1. rhombohedral YTlSe$_{3}$ [R3m, no. 160]: HLE16 (remark: doubtful) mean electronic relative permittivity 10.55, long-wavelength refractive index (mean over directions) 3.247
2. CmNi2 [Fd-3m]: TM net magnetic moment 0.00 μB per atom
3. Ca2MoInN [P4/mmm]: PBEsol+SOC density of states within about 0.2 eV of the Fermi level 0.839 states/eV per atom, largest spin moment on one atom 0.961 μB, largest orbital moment on one atom, in size 0.016 μB
4. tetradymite (Bi2Te2S) [R-3m], +3.6% shear strain between [11-20] and [0001]: DFT-r2SCAN calculated band gap 0.57 eV [expt.: unstrained Bi2Te2S (R-3m): band gap 0.22 eV (polycrystal, from the Seebeck coefficient against temperature)]